DFT results

At the r²SCAN level, orthorhombic AlAuLa [Pnma] shows a DOS(EF) of 0.82 per eV per atom.
According to r²SCAN, tetragonal PdNi2Mn [P4/mmm] has a shear modulus of 86.9 GPa, an elastic modulus (E) of 224 GPa, a Poisson's ratio (μ) of 0.29, a volumetric mass density of 9.28 g cm⁻³, a bulk modulus B of 177 GPa and a universal elastic anisotropy index of 1.0.
According to r²SCAN, monoclinic PtSc2Ge2 [C2/m] has an average volume of scandium atoms by Bader partitioning of 11.6 Å³, an average volume of platinum atoms by Bader partitioning of 24.6 Å³ and an average volume of germanium atoms by Bader partitioning of 21.7 Å³.
At the r²SCAN level, CuAu12Al6 [R-3] shows a color coordinate L* of 88, a CIELAB red-green coordinate a* of -1, a CIE 1976 b* coordinate of 2 and a metric chroma C*ab of 2.
At the r2SCAN+rVV10 level, AuIn2Te [R-3m] shows an Au 5d partial density of states at the Fermi level per eV per Au atom of 0.072, an In 5s partial density of states at the Fermi level per eV per In atom of 0.21, an In 5p partial density of states at the Fermi level per eV per In atom of 0.22, a Te 5s partial density of states at the Fermi level per eV per Te atom of 0.028 and a Te 5p partial density of states at the Fermi level per eV per Te atom of 0.36.
According to HSE06, 2H-silver ferrite has a calculated band gap of 2.55 eV. Measurements on AgFeO2 (3-layer polytype, R-3m) find an optical gap of 1.82 eV (powder, diffuse reflectance).
According to r2SCAN + spin-orbit coupling, monoclinic GaZnKCl4 [P2_1/m] has an electronic band gap at the r2SCAN+SOC level of 4.20 eV.
According to r2SCAN+rVV10, trigonal CdBiKCl6 [P-31c] has an occupied Cd 4d band centre relative to the VBM of -6.60 eV, a 3p-projected electron count per Cl site in the occupied bands of 5.6 and an occupied Cl 3p band centre relative to the VBM of -1.49 eV.